FeSn [P6/mmm, #191], on the lattice of FeGe by GGA-PBEsol (remark: doubtful) → magneto-crystalline anisotropy energy per atom (positive values indicate an easy axis) 0.069 meV/atom
YTaNi2Sn2 [R3m, #160] by r²SCAN → ΔEf -0.5 eV per atom
Ti3SeTe5 [P3m1, #156], +1.5% shear strain between [1-100] and [11-20] by rev-vdW-DF2 → electronic DOS in a window of about ±0.2 eV centered on the Fermi energy 0.491 states/eV per atom, energy relative to the unstrained structure 0.655 meV/atom, shear stress component 0.525 GPa
UCu2Si2 [I4/mmm, #139] by GGA-PBEsol → cell volume per atom 15 Å³ per atom [lab value: volume = 15.75 Å³/atom (diffraction)]
MnCo2Cu4Pt [Fmm2, #42], on the lattice of MnCo2Ni4Pt by PBEsol+DMFT → maximum dynamically screened moment of a d shell in the paramagnetic state 3.615 μB, instantaneous d-shell moment (maximum over sites) 3.749 μB
Co2Cu7Sn3 [Imm2, #44] by r²SCAN → electronic DOS in a window of about ±0.4 eV centered on the Fermi energy 0.477 states/eV per atom, spin polarization around the Fermi energy -38.65 %, maximum spin magnetic moment on a single atom 1.269 μB
SrRh6Sn3P [P-6m2, #187] by GGA-PBEsol → cell volume per atom 17 Å³ per atom
Cd2PbSe2Te [P3m1] by r²SCAN → average electron effective mass 0.19 m₀
Mn2Pd3Ag4Au2 [C2/m], no spin by AM05 → electronic DOS in a window of about ±0.4 eV centered on the Fermi energy 1.538 states/eV per atom
NiAs-type IrSn [P63/mmc], -1.5% biaxial strain in the (11-20) plane by BEEF-vdW → electronic DOS in a window of about ±0.2 eV centered on the Fermi energy 0.428 states/eV per atom, ⟨vF⟩ 7.180 10⁵ m/s, energy relative to the unstrained structure 5.923 meV/atom, avg. in-plane stress (+ = tension) -3.010 GPa
ScHSSe [Cmc21, #36] by PET-MAD-S 1.6+D3(BJ) (machine-learned potential) → cell volume per atom 22 Å³ per atom
Fe4Pt3Mn [C2/m, #12] by PET-OMat-S (machine-learned potential) → bulk modulus 107 GPa
CsIBr [Cm, #8] by HISS (remark: doubtful) → hole eff. mass (directional harmonic avg.) 0.383 m₀
Cd2HgSe2Te [Cm, #8] by PET-OMat-S (machine-learned potential) → lowest zone-center optical phonon frequency (negative if imaginary) 25.11 cm^-1
CaNiF6 [R-3, #148] by PET-OMAD-S (machine-learned potential) → second-order elastic constant C44 33.48 GPa, isotropic Poisson ratio (VRH) 0.183, polycrystalline longitudinal elastic wave velocity vl 3.546 km/s, polycrystalline transverse sound velocity 2.209 km/s, θD from elastic constants 308.3 K
Sn2Ge2C3 [R3m] by PET-OMAD-S (machine-learned potential) → cell volume per atom 16 Å³ per atom
V6MoFe [P4/mmm, #123] by SCAN+rVV10 → ΔEf -0.1 eV per atom
SrTaSb2 [R-3m] by HSE → calculated bandgap 0.0 eV
Li3MoO3Br3 [R3] by HSE → density 3.739 g/cm³, nearest-neighbor distance averaged over all atoms 2.189 Å, lattice parameter a 6.133 Å, lattice constant c 16.55 Å, average of the 4 shortest interatomic distances from the Br site 2.598 Å
PtMn [P4/mmm, #123] by HISS → total magnetic moment per atom 0.0 μB/atom
ZnWO4 [P2/c], on the lattice of MnWO4 by GGA-PBEsol → average electron effective mass 1.47 m₀
ScMnPt2 [P4/mmm, #123] by MS1 → calculated bandgap 0.0 eV
LiNdSe2 [R-3m] by SevenNet-0 (machine-learned potential) (remark: without LO-TO splitting) → highest-frequency Γ mode without LO–TO splitting 213 cm^-1
Mn2Fe3Co5 [P4/mmm, #123] by GGA-PBEsol → electronic DOS in a window of about ±0.2 eV centered on the Fermi energy 1.381 states/eV per atom, arithmetic mean of the Voigt and Reuss shear moduli 147.3 GPa, E_Hill 358.0 GPa, second-order elastic constant C11 473.2 GPa, second-order elastic constant C12 17.58 GPa, second-order elastic constant C13 139.5 GPa
Cr2AsTe6 [P-31m] by r2SCAN+rVV10 → electronic DOS in a window of about ±0.2 eV centered on the Fermi energy 0.549 states/eV per atom, spin polarization around the Fermi energy -3.25 %, maximum spin magnetic moment on a single atom 3.046 μB
Cu2ZnGeSTe3 [Cm, #8] by MACE-MPA-0 (machine-learned potential) → ΔEf -0.3 eV per atom
TaRu2 [P6422, #181] by GGA-PBEsol → electronic DOS in a window of about ±0.2 eV centered on the Fermi energy 1.180 states/eV per atom
SrPdSb3 [I4mm, #107] by PBEsol+DMFT → maximum dynamically screened moment of a d shell in the paramagnetic state 0.028 μB, instantaneous d-shell moment (maximum over sites) 0.660 μB, quasiparticle mass enhancement 1.007
ordered Si0.5Ge0.5 [Pmma, #51] by GFN1-xTB (tight binding) → bulk modulus 77 GPa
Cs2NaZnF6 [Fm-3m, #225], +1% biaxial strain in the (111) plane by r²SCAN → lattice parameter a 8.738 Å, density 4.661 g/cm³, nearest-neighbor distance averaged over all atoms 2.233 Å, minimum distance from F to its nearest neighbors 1.970 Å, longest F bond length in the first coordination shell 1.970 Å, strain perpendicular to the (111) plane -0.694 %
V6GeSi [Pm-3], at 6 GPa by PET-OMat-S (machine-learned potential) → cell volume per atom 13 Å³ per atom
Zr2FeCoNi2GaAl [Pmm2, #25] by GGA-PBEsol → calculated bandgap 0.0 eV